DFT results

formula; space group; case; method; remark; result; measured
CoNiO2; R-3m; -; r2SCAN; doubtful: a missing or small moment may come from starting with too little spin, or none; "DOS within ~0.2 eV of EF 0.202 states/eV per atom; average electron speed at the Fermi level 4.105 10⁵ m/s"; -
Al3Ru2Cd; P4/mmm; -; r²SCAN+rVV10; -; DOS within ~0.2 eV of EF 0.240 states/eV per atom; -
LaKTe2; R3m; -; WC; -; volume per atom 38 Å³ per atom; LaKTe2 (R-3m): volume 38.36 Å³/atom (diffraction)
ScAlB2N4; Pm; -; LDA; -; formation enthalpy -1.3 eV/atom; -
2H-VTe2; P63/mmc; -; HSE06+D3(BJ); -; net magnetic moment μ 0.3 μB/atom; -
AuCd-type IrMo; -; -1% uniaxial strain along [001]; r2SCAN; -; volume per atom 15 Å³ per atom; unstrained IrMo (Pmma): volume 14.64 Å³/atom (diffraction)
ordered CdSe0.6Te0.4; R3m; -0.75% uniaxial strain along [0001]; PBEsol; without LO-TO splitting; highest Γ-point phonon frequency 194 cm^-1; -
Pb2CdS3; Immm; +1.6% biaxial strain in the (001) plane, other dimensions held; GW (G₀W₀@r²SCAN); -; calculated smallest valence-to-conduction band gap at the same k-point 1.912 eV; -
Zr2BTe; R-3m; -; r2SCAN; -; "frequency of the lowest Γ-point optical mode (negative values denote imaginary frequencies) 125.7 cm^-1; 300 K lattice-scattering resistivity in the basal plane 22.39 micro-ohm cm; phonon-induced electrical resistivity in the c direction at 300 K 210.7 micro-ohm cm; e-ph coupling constant 0.424; electronic mean free path at T = 300 K 6.048 nm"; -
Ag2NiGd3; P4/mmm; -; HSE06; -; formation enthalpy -0.2 eV/atom; -
BiInS3; C2/m; -; sX-LDA; -; calculated bandgap energy 1.7 eV; BiInS3 (Pnma): band gap 1.3 eV (film, 500 nm, optical absorption)
rutile titanium dioxide; -; -; HISS; -; calculated smallest valence-to-conduction band gap at the same k-point 4.100 eV; smallest direct gap 3.2 eV (rutile)
Ca2K3F7; I4/mmm; -; PET-MAD-S 1.6 (machine-learned potential); without LO-TO splitting; highest Γ-point phonon frequency 458 cm^-1; -
W3Ta2Zr; P4/mmm; -; SevenNet-0 (machine-learned potential); -; K0 222 GPa; -
SnPtLa; P-6m2; -1.2% biaxial strain in the (11-20) plane; HSEsol; without LO-TO splitting; highest Γ-point phonon frequency 184 cm^-1; -
cadmium diphosphide; Pna2_1; +1.2% biaxial strain in the (001) plane; PBEsol; without LO-TO splitting; highest Γ-point phonon frequency 455 cm^-1; unstrained CdP2 (P43212): highest zone-centre phonon 465.7 cm⁻¹ (single crystal, infrared reflectance)
lanthanum tantalate; Cmc2_1; -3.6% biaxial strain in the (010) plane; PBEsol; -; static k value 49; unstrained LaTaO4 (monoclinic P21/c): static permittivity 21.2 (ceramic, 300 K, infrared reflectivity fit)
CuAu-ordered copper aluminum diselenide; -; -; HSE06+D3(BJ); doubtful: it includes the strain energy of another functional's geometry; energy relative to the I-42d phase 114.3 meV atom⁻¹; -
WRuN; P2/m; -; PBEsol; without LO-TO splitting; highest Γ-point phonon frequency 660 cm^-1; -
Sn2K2Se5O; P1; -; GW (G₀W₀@PBE); -; calculated bandgap energy 2.5 eV; -
AgLuFr2Br6; Fm-3m; +0.75% uniaxial strain along [110]; PBEsol; without LO-TO splitting; highest Γ-point phonon frequency 184 cm^-1; -
RuAl3; Cmcm; -; HSE06; -; DOS within ~0.2 eV of EF 0.280 states/eV per atom; -
hexagonal GaInO3; -; -; WC; -; calculated smallest valence-to-conduction band gap at the same k-point 1.513 eV; GaInO3 (β-Ga2O3 type, C2/m): band gap 3.3 eV (approximate)
barium telluride; Pm-3m; at 1.5 GPa; r2SCAN; -; "average lattice thermal conductivity at 300 K 2.558 W/mK; directionally averaged lattice thermal conductivity at 300 K without isotope scattering 2.577 W/mK"; -